Simulation summary

GaBNAs (space group Amm2) was studied in PBEsol on HSE06 bands + SOC, where its electron mobility at 300 K (mean over directions) equals 78.36 cm²/(V s) and its hole mobility at 300 K (mean over directions) equals 111.0 cm²/(V s).
Within PBEsol on HSE06 bands + SOC, ZnInNO (space group Pmc21) is found to have an electron mobility at 300 K (mean over directions) of 1064 cm²/(V s).
Within PBEsol on HSE06 bands + SOC, BSi2P (space group #122) (remark: doubtful) is found to have an electron mobility at 300 K (mean over directions) of 902.2 cm²/(V s), an electron mobility at 300 K (in the basal plane) of 1268 cm²/(V s), an electron mobility at 300 K (along c) of 169.6 cm²/(V s), an electron mobility at 300 K (along the stress) of 1268 cm²/(V s), an electron mobility at 300 K (across the stress, on average) of 719.0 cm²/(V s) and a hole mobility at 300 K (mean over directions) of 682.7 cm²/(V s).
2H-WSe2 was studied in PBEsol on HSE06 bands + SOC, where its electron mobility at 300 K (mean over directions) equals 194.7 cm²/(V s), its electron mobility at 300 K (in the basal plane) equals 193.9 cm²/(V s), its electron mobility at 300 K (along c) equals 196.2 cm²/(V s), its hole mobility at 300 K (mean over directions) equals 399.3 cm²/(V s), its hole mobility at 300 K (in the basal plane) equals 454.4 cm²/(V s) and its hole mobility at 300 K (along c) equals 289.0 cm²/(V s). In experiments on WSe2 (P63/mmc), the electron mobility is 100 cm²/(V s), the electron mobility is 100 cm²/(V s) (layered dichalcogenide, in the basal plane, approximate), the hole mobility is 80 cm²/(V s) (1e+16 carriers per cm³, 295 K, Hall mobility, Hall coefficient and conductivity) and the hole mobility is 178 cm²/(V s) (4.3e+16 carriers per cm³, in the basal plane, 295 K, Hall mobility, van der Pauw Hall effect).
wurtzite InN (space group P63mc) (+3.6% shear strain between [1-100] and [11-20]) was studied in PBEsol on HSE06 bands + SOC, where its electron mobility at 300 K (mean over directions) equals 5577 cm²/(V s). As measured, InN (wurtzite, P63mc) has an electron mobility of 3200 cm²/(V s) (298 K, low doping).
InGaAl2N4 (space group #160) was studied in PBEsol on HSE06 bands + SOC, where its electron mobility at 300 K (mean over directions) equals 882.5 cm²/(V s), its electron mobility at 300 K (in the basal plane) equals 827.6 cm²/(V s), its electron mobility at 300 K (along c) equals 992.2 cm²/(V s), its electron mobility at 300 K (in the strained plane, on average) equals 827.6 cm²/(V s), its electron mobility at 300 K (normal to the strained plane) equals 992.2 cm²/(V s) and its hole mobility at 300 K (mean over directions) equals 24.89 cm²/(V s).
Within PBEsol on HSE06 bands + SOC, ZnWN2 (space group #194) is found to have an electron mobility at 300 K (mean over directions) of 96.73 cm²/(V s), an electron mobility at 300 K (in the basal plane) of 85.18 cm²/(V s), an electron mobility at 300 K (along c) of 119.8 cm²/(V s), an electron mobility at 300 K (in the strained plane, on average) of 102.5 cm²/(V s), an electron mobility at 300 K (normal to the strained plane) of 85.18 cm²/(V s) and a hole mobility at 300 K (mean over directions) of 76.94 cm²/(V s).
Within PBEsol on HSE06 bands + SOC, AlBP2 (space group #115) (-1.5% uniaxial strain parallel to [110]) is found to have an electron mobility at 300 K (mean over directions) of 671.6 cm²/(V s), an electron mobility at 300 K (across the stress, on average) of 807.3 cm²/(V s), a hole mobility at 300 K (mean over directions) of 704.5 cm²/(V s) and a hole mobility at 300 K (along the stress) of 724.4 cm²/(V s).
YSc2InN4 (space group #139) (-1% uniaxial strain parallel to [110]) was studied in PBEsol on HSE06 bands + SOC, where its electron mobility at 300 K (mean over directions) equals 231.7 cm²/(V s), its electron mobility at 300 K (along the stress) equals 325.0 cm²/(V s), its hole mobility at 300 K (mean over directions) equals 95.30 cm²/(V s), its hole mobility at 300 K (along the stress) equals 143.5 cm²/(V s) and its hole mobility at 300 K (across the stress, on average) equals 71.21 cm²/(V s).
NaScSeTe (space group #160) was studied in PBEsol on HSE06 bands + SOC, where its electron mobility at 300 K (mean over directions) equals 32.95 cm²/(V s), its electron mobility at 300 K (in the basal plane) equals 37.96 cm²/(V s), its electron mobility at 300 K (along c) equals 22.94 cm²/(V s), its hole mobility at 300 K (mean over directions) equals 72.53 cm²/(V s), its hole mobility at 300 K (in the basal plane) equals 102.8 cm²/(V s) and its hole mobility at 300 K (along c) equals 11.93 cm²/(V s).
Within PBEsol on HSE06 bands + SOC, Al2CO (space group #115) ((001) plane strained biaxially by +4.5%) is found to have an electron mobility at 300 K (mean over directions) of 475.9 cm²/(V s), an electron mobility at 300 K (in the strained plane, on average) of 270.6 cm²/(V s), an electron mobility at 300 K (normal to the strained plane) of 886.7 cm²/(V s), a hole mobility at 300 K (mean over directions) of 120.8 cm²/(V s), a hole mobility at 300 K (in the strained plane, on average) of 54.84 cm²/(V s) and a hole mobility at 300 K (normal to the strained plane) of 252.8 cm²/(V s).
SrS2 (space group #140) was studied in PBEsol on HSE06 bands + SOC, where its electron mobility at 300 K (mean over directions) equals 28.09 cm²/(V s), its electron mobility at 300 K (in the basal plane) equals 35.78 cm²/(V s), its electron mobility at 300 K (along c) equals 12.71 cm²/(V s), its hole mobility at 300 K (mean over directions) equals 39.38 cm²/(V s), its hole mobility at 300 K (in the basal plane) equals 51.77 cm²/(V s) and its hole mobility at 300 K (along c) equals 14.60 cm²/(V s).
Mg3ZnO4 (space group #123) (-3% uniaxial strain parallel to [100]) was studied in PBEsol on HSE06 bands + SOC, where its electron mobility at 300 K (mean over directions) equals 246.1 cm²/(V s), its electron mobility at 300 K (along the stress) equals 255.5 cm²/(V s) and its electron mobility at 300 K (across the stress, on average) equals 241.4 cm²/(V s).
Within PBEsol on HSE06 bands + SOC, Be2SnPbP4 (space group #82) is found to have an electron mobility at 300 K (mean over directions) of 354.8 cm²/(V s), an electron mobility at 300 K (in the basal plane) of 459.8 cm²/(V s), an electron mobility at 300 K (along c) of 144.9 cm²/(V s), a hole mobility at 300 K (mean over directions) of 412.8 cm²/(V s), a hole mobility at 300 K (in the basal plane) of 448.5 cm²/(V s) and a hole mobility at 300 K (along c) of 341.3 cm²/(V s).
Within PBEsol on HSE06 bands + SOC, NaIrSe2 (space group #160) is found to have an electron mobility at 300 K (mean over directions) of 244.6 cm²/(V s), an electron mobility at 300 K (in the basal plane) of 280.9 cm²/(V s) and an electron mobility at 300 K (along c) of 171.9 cm²/(V s).
wurtzite AlN (space group #186) (+1% uniaxial strain parallel to [0001]) was studied in PBEsol on HSE06 bands + SOC, where its electron mobility at 300 K (mean over directions) equals 937.7 cm²/(V s), its electron mobility at 300 K (along the stress) equals 715.0 cm²/(V s), its electron mobility at 300 K (across the stress, on average) equals 1049 cm²/(V s), its hole mobility at 300 K (mean over directions) equals 61.13 cm²/(V s), its hole mobility at 300 K (along the stress) equals 139.1 cm²/(V s) and its hole mobility at 300 K (across the stress, on average) equals 22.17 cm²/(V s). In the lab, unstrained AlN (P63mc) shows an electron mobility of 426 cm²/(V s). In the lab, unstrained AlN (wurtzite, P63mc) shows a hole mobility of 14 cm²/(V s) (highest value).